First-principles data

In2Cu2Mg (P-3m1) by r²SCAN → modulus of elasticity in shear 46.0 GPa, Young's modulus 116 GPa, transverse contraction ratio 0.26, density 6.94 g/cm3, inverse volume compressibility 78.0 GPa, universal anisotropy 0.54
Ag2KPSe4 (I-42m) by r2SCAN+rVV10 → density 4.93 g/cm3
AlGeSe3 (P-31m) by r2SCAN+rVV10 → magnitude of the Ge quadrupole coupling constant 37.7 MHz, position of the highest-frequency peak in the germanium NQR spectrum 6.28 MHz, EFG tensor eigenvalue Vzz for Se 27.3 ×10²¹ V/m², asymmetry parameter η of the Se EFG tensor 0.25
OsBr2F2 (Cmmm) by r2SCAN+rVV10 → net magnetic moment μ 0.00 μB/atom
Zn4Ni2Sc (I4/mmm) by r²SCAN → density of states at the Fermi level 0.44 per eV per atom
PuMgRa2O6 (Fm-3m) by r2SCAN+U → EFG tensor eigenvalue Vzz for O 3.96 ×10²¹ V/m², asymmetry parameter η of the O EFG tensor 0.47, magnitude of the O quadrupole coupling constant 2.45 MHz, position of the highest-frequency peak in the oxygen NQR spectrum 0.708 MHz
Zn4TeSe3 (R3m) by GW (G0W0@r2SCAN) → calculated band gap 1.82 eV
Ru3MgSc4 (P4/mmm) by r²SCAN → real part of the dielectric function at 633 nm -0.93, imaginary part of the dielectric constant at a wavelength of 633 nm 20
MoSb2 (Cmc21) by r²SCAN → calculated fundamental gap including spin–orbit effects 0.00 eV
Li8Be5B6O18 (P-1) by r²SCAN → mean atomic volume 8.4 Å³/atom [measured: volume = 8.52 Å³/atom (293 K, diffraction)]
Y2NiPd3Al4 (P-4m2) by r²SCAN → unscreened Drude plasma frequency ħω_p 5.07 eV, minimum Drude plasma frequency over polarization directions 4.04 eV, lowest bulk plasmon energy 14.13 eV, plasmonic figure of merit −ε′/ε″ at 633 nm 0.86, opaque-surface solar absorptance α_sol 32 %, VLT (10 nm film) 41 %
Na3POSe3 (Cmc21) by r²SCAN → mean atomic volume 22.8 Å³/atom
C7H6O4 (P-1) by r2SCAN+rVV10 → average Bader volume of C 9.0 Å³, average Bader volume of H 4.0 Å³, average Bader volume of O 15.8 Å³
ScMnRu (Imma) by r2SCAN with spin–orbit coupling → MCA constant 1.72 MJ/m³, magnetocrystalline energy 0.52 meV per magnetic atom
Sb2AsS2 (C2/m) by r2SCAN+rVV10 → effective mass of electrons in the layer plane 0.94 mₑ, m*_DOS (electrons) 0.41 mₑ, conduction band effective density of states Nc at 300 K 6.6e+18 cm^-3, energy distance from the lowest conduction band to the next 0.52 eV, hole effective mass 0.34 mₑ, hole mass mh along the layers 0.37 mₑ
LiRbF2 (C2/c) by r2SCAN shifted to the HSE06 gap → direct optical absorption onset E_onset at 1 μm⁻¹ 8.65 eV, calculated offset of the absorption onset above the band gap 0.07 eV, direct optical absorption onset E_onset at 10 μm⁻¹ 9.47 eV, absorption coefficient at 589 nm from direct transitions 0.00 per μm, theoretical maximum power conversion efficiency of a 0.5 μm thick solar cell from direct absorption 0.0 %